First-principles data

crystal & system & theory & mean atomic volume [Å³ per atom] & measured \\
\hline
Cr3Si-type Nb$_{3}$Sb & +1.2% biaxial strain in the (110) plane & r2SCAN+SOC & 18.6 & unstrained Nb3Sb (Pm-3n): volume 18.24 Å³/atom (diffraction) \\